Calculations on C2CrSc (space group P4/nmm) with hybrid DFT (HSE06) yield a calculated band gap of 0.00 eV.
With DFT (r2SCAN), we obtain for BaGeNa2SSe3 (space group Cmm2) an electron effective mass of 0.49 m₀.
With DFT (r2SCAN), we obtain for Al2NbO8Ta (space group Cm) an a-axis length of 12.14 Å, a unit cell dimension b of 3.773 Å, a c-axis lattice parameter of 6.472 Å, a crystallographic density D_x of 5.364 g/cc, an average distance from each atom to its closest neighbor of 1.861 Å and a lattice parameter β (conventional cell) of 107.8 °.
With SCAN+rVV10, we obtain for AsCuZn (space group P63mc) (remark: doubtful: it includes the strain energy of another functional's geometry) an enthalpy of formation of -0.06 eV atom⁻¹.
With hybrid DFT (HSE06), we obtain for Ag2In3Bi (space group Fmm2) a DOS within ~0.2 eV of E_F of 0.350 states/eV per atom.
With OFR2, we obtain for Hf4Mn (space group I4/m) a cell volume per atom of 19.2 Å³ per atom.
With DFT (LDA), we obtain for FeNiPt2 (space group P4/mmm) (biaxially strained by -1.5% in the (001) plane) a DOS within ~0.2 eV of E_F of 0.986 states/eV per atom, an avg. Fermi velocity v_F of 2.934 10⁵ m/s, an electron spin polarization in an energy window around E_F of -56.13 % and a largest atomic spin magnetic moment of 3.024 μB.
With r²SCAN+D3(BJ), we obtain for HfSn4Se10 (space group P-3m1) (+0.75% biaxial strain in the (0001) plane) a calculated band gap of 0.82 eV.
With RPA@PBEsol, we obtain for MnS4Sn (space group P2/m) (without spin polarization) (remark: doubtful: it includes the strain energy of another functional's geometry) an energy relative to the FM-initialized state of 1141 meV per Mn atom.
Calculations on F6Mo (space group Im-3m) (P = 6 GPa) with vdW-DF2 yield a single-crystal elastic constant C11 of 154.6 GPa, a single-crystal elastic constant C12 of 11.88 GPa and a single-crystal elastic constant C44 of -13.26 GPa.
With SCAN0, we obtain for Ba3In2O6 (space group I4/mmm) (biaxially strained by -2.4% in the (001) plane) a calculated band gap of 3.28 eV. As measured, unstrained Ba3In2O6 (tetragonal, I4/mmm) has a band gap of 2.8 eV (powder).
With DFT (PBEsol), we obtain for Fe4LiSb4U (space group Cmmm) (remark: without LO-TO splitting) an ω_max(Γ) of 262 cm-1.
With TASK, we obtain for SrLa2Cu3Ag3 (space group P-62m) (+0.8% uniaxial strain along [11-20]) a DOS within ~0.2 eV of E_F of 0.568 states/eV per atom.
Calculations on Ga5N3Se3 (space group Pmm2) with PET-MAD-S 1.6 (machine-learned potential) yield a bulk modulus B_0 of 97 GPa.
With DFT (LDA), we obtain for Ru3Ti5 (space group P4/mmm) (biaxially strained by +2.4% in the (100) plane) a calculated band gap of 0.00 eV.
Calculations on RbYbSe2 (space group P63/mmc) with DFT (r2SCAN) yield a single-crystal elastic constant C33 of 75.97 GPa, a single-crystal elastic constant C44 of 24.77 GPa, a Poisson's ratio ν_H in the Hill approximation of 0.242, an aggregate compressional wave velocity V_P of 3.602 km/s, a v_t (polycrystal) of 2.103 km/s and an elastic-constant Debye temperature T_D of 224.6 K.